Formula	Symmetry	System	experimental value	Method	Remark	Result
C15 LuRh2	Fd-3m	-	-	DFT-PBE	-	formation energy per atom -0.73 eV per atom
ZnO2	Pa-3	-	-	DFT-HSE06	-	computed E_g (direct) 4.64 eV
GaGe14VO32	#8	-	-	r2SCAN+rVV10	-	decomposition energy (negative if stable) 18 meV atom⁻¹
Ge7Sn on Ge under a strain of +0.7%	-	-	-	HSE06 with PBE spin-orbit shift and PBE potential alignment	positive if it keeps its carrier in the second material	valence band offset -0.158 eV; conduction-band offset ΔE_c -0.272 eV
CoLaC	#63	-	-	r2SCAN+rVV10	-	crystal density 6.50 g/cm^3; E_coh 5.76 eV per atom; density of states at the Fermi level 0.45 per eV per atom
Zn-doped GaAs (2×10¹³ cm⁻³) under +0.315% strain	-	-	-	VASP (r2SCAN)	-	dopant binding energy E_B 23.9 meV; square root of the mean-square radius 4.05 nm; freeze-out temperature T_f 33.7 K
Si: silicon with 2 Si removed, in charge state −1, structure 146d13	-	-	-	our DFT code (PBEsol)	-	energy relative to the initial configuration -0.84 eV
thorium(IV) phosphide (Th3P4)	#220	-	density = 8.44 g/cm³ (cubic, 298 K)	DFT-r2SCAN	-	crystal density 8.35 g/cm^3; decomposition energy (negative if stable) -97 meV atom⁻¹; E_coh 6.11 eV per atom
Ca overlayer separated from the (110) face of GaP by 3 silicon planes	-	-	-	our DFT code (r2SCAN)	-	electron SBH 1.27 eV
thulium disulfide (TmS2)	#14	-	-	DFT-r2SCAN	-	formation energy per atom -1.95 eV per atom
Ag9GaS6	P213	-	-	r2SCAN+rVV10	-	cell volume per atom 19.7 Å^3/atom
neodymium dioxycarbonate (Nd2O2(CO3))	#63	-	-	DFT-r2SCAN	-	formation energy per atom -2.98 eV per atom
TaVO4F2	P21	-	-	DFT-r2SCAN	-	magnetization M 0.00 μB per atom
HfTiN2	Pmmn	-	-	DFT-r2SCAN	-	formation energy per atom -1.90 eV per atom
HO–Si(O)(O)–Si–NH2 dimers at +0.5% strain	-	-	-	r2SCAN ΔSCF with a full core hole	-	core-level shift (CLS) of O 1s 0.75 eV; Si 2p CLS (left atom) 2.63 eV; Si 2p CLS (right atom) 0.79 eV
ilmenite-type MgSnO3	R-3	(0001) surface, against: InP	-	r2SCAN+rVV10	-	IP from the functional used for the slab 6.20 eV; electron affinity χ at the slab's level of theory 2.66 eV
Co2CeGe2	#139	-	-	DFT-r2SCAN	-	magnetization M 0.20 μB per atom
structure with chemical formula SiHFClI	-	-	-	our DFT code (rVV10)	-	magnitude of the lattice energy 59.7 kJ/mol; molar specific volume 71.5 cm³/mol; ρ_calc 2.94 g/cm^3
cubic perovskite cesium tin fluoride	-	-	CsSnF3 (P21/c): volume = 22.72 Å³/atom (296 K, diffraction)	DFT-r2SCAN	-	cell volume per atom 21.2 Å^3/atom
diamond (C), doped with 10^20.1 cm⁻³ B, grown at 1700 °C	-	-	-	HSE (25% exact exchange, 33% in cubic BN) defect energies in mass action	an upper limit	log₁₀ of the charge carried by compensating defects in e per cm³ 12
Na2Ba4V2O11	#2	-	-	r2SCANh	-	computed E_g (direct) 3.66 eV; crystal density 4.60 g/cm^3
SnPbPt2	#187	-	-	DFT-PBEsol	-	crystal density 14.21 g/cm^3; density of states at the Fermi level 0.41 per eV per atom
CoPaSi3	#107	-	-	DFT-r2SCAN	-	magnetization M 0.04 μB per atom
nickel diselenide (NiSe2)	#10	-	NiSe2 (cubic, Pa-3): density = 6.795 g/cm³ (293 K, X-ray cell volume)	r2SCAN+rVV10	-	crystal density 6.69 g/cm^3; decomposition energy (negative if stable) 28 meV atom⁻¹; E_coh 3.76 eV per atom; density of states at the Fermi level 0.42 per eV per atom
MnBrF	#59	-	-	r2SCAN+rVV10	-	cell volume per atom 20.5 Å^3/atom
CdAgSb2O7	#74	-	-	DFT-r2SCAN	-	computed E_g (direct) 0.72 eV
Pb2TlCl4F3	#12	-	-	r2SCAN+rVV10	-	magnetization M 0.00 μB per atom
CsCaRh4Ge4	P4/mmm	(001) surface	-	DFT-r2SCAN	-	surface energy σ 0.33 J m-2
zirconium(IV) nitride (Zr3N4)	#12	-	Zr3N4 (I-43d): volume = 10.94 Å³/atom (diffraction)	DFT-r2SCAN	-	cell volume per atom 13.6 Å^3/atom
AuMg2	#62	(012) surface	-	DFT-r2SCAN	-	work function 3.69 eV
NbIO6	R-3	-	-	DFT-r2SCAN	-	formation energy per atom -1.32 eV per atom
TiC on nitride planes Al·Al·Al·Al·Al·Al·Al·Al·Al·Al·Al·Al·Al·Al on GaN at −2.4% strain, In in channel plane 3	-	-	-	our DFT code (PBE)	planes in order from the GaN	two-dimensional carrier density n_2D 18.9 10¹²/cm²; averaged barrier height φ_avg 2.41 eV; minimum nitride-plane buckling Δz_min 0.61 Å; two-dimensional electron gas (2DEG) depth 5.98 Å; subband energy separation 1.16 eV